Computed values

Q: What does DFT (PBEsol) give for SnZnS$_2$ [C2] (remark: without LO-TO splitting)?
A: The highest Γ-point phonon frequency is 293 1/cm.

Task: estimate the HSE06 hybrid DFT result for NaFeO$_6$Br [P312] (remark: without LO-TO splitting).
Answer: highest Γ-point phonon frequency 757 1/cm

Q: What does MACE-MPA-0 (machine-learned potential) give for CsCdTlCl6 [P312] (remark: without LO-TO splitting)?
A: The highest Γ-point phonon frequency is 240 1/cm.

Q: What does PET-OMAD-S (machine-learned potential) give for ZnS [R3m] (+1.5% biaxial strain in the (0001) plane) (remark: without LO-TO splitting)?
A: The highest Γ-point phonon frequency is 332 1/cm.
In the lab, unstrained ZnS (F-43m) shows a highest zone-centre phonon of 278 cm⁻¹ (at 16 K, by Raman scattering).